Calculated properties

We ran r2SCAN on cubic scandium(III) nitride and found that its calculated lowest direct band-gap energy E_dir is 1.292 eV. In experiments on ScN (Fm-3m), the smallest direct gap is 2.1 eV (rock-salt).

When an ultrathin sheet of Pt4Tl2Bi3Br3 is calculated with HSE06@PBE, the calculated lowest direct band-gap energy E_dir is 1.993 eV.

We ran PBEsol on BaHgF4 (R-3m) (under 8 GPa) and found that its calculated lowest direct band-gap energy E_dir is 2.505 eV.

We ran HSE06 on hafnium titanate (I-4m2) (uniaxial [001] strain of +3%, laterally clamped) and found that its calculated lowest direct band-gap energy E_dir is 3.959 eV.

When Ba3Y2O6 (I4/mmm) is calculated with r2SCAN, the calculated lowest direct band-gap energy E_dir is 2.995 eV.

We ran PBE on Sn2SSe (R-3m) (fixed Ge2SSe cell) (remark: doubtful: the gap is so narrow that the bands may be crossed or inverted) and found that its calculated lowest direct band-gap energy E_dir is 0.222 eV.

When WMoS2Se2 (P-6m2) (-1% [1-100] uniaxial strain) is calculated with optB88-vdW, the calculated lowest direct band-gap energy E_dir is 1.225 eV. When WMoS2Se2 (alloy, P63/mmc) is measured, the optical gap is 1.74 eV (nanostructure, UV-Vis absorbance).

When strontium hafnium oxide (P4/mbm) is calculated with PBE0@PBE, the calculated lowest direct band-gap energy E_dir is 6.379 eV. Measurements on SrHfO3 (Pnma) find a band gap of 6.1 eV (film, spectroscopic ellipsometry).

When Ge3SSeTe (P3m1) is calculated with HSE06@PBE, the calculated lowest direct band-gap energy E_dir is 0.926 eV.

We ran HSE06@PBE on layered hexagonal aluminium nitride ((10-10) plane strained biaxially by +1.5%) and found that its calculated lowest direct band-gap energy E_dir is 4.328 eV. Experiment gives AlN (F-43m) a smallest direct gap of 5.93 eV (film, spectroscopic ellipsometry).

We ran PBEsol on HfZr4O10 (I4/m) (-0.75% biaxial strain in the (001) plane) and found that its calculated lowest direct band-gap energy E_dir is 3.655 eV.

We ran WC on NaTlO (P63mc) ((0001) plane strained biaxially by +1%) and found that its calculated lowest direct band-gap energy E_dir is 1.524 eV.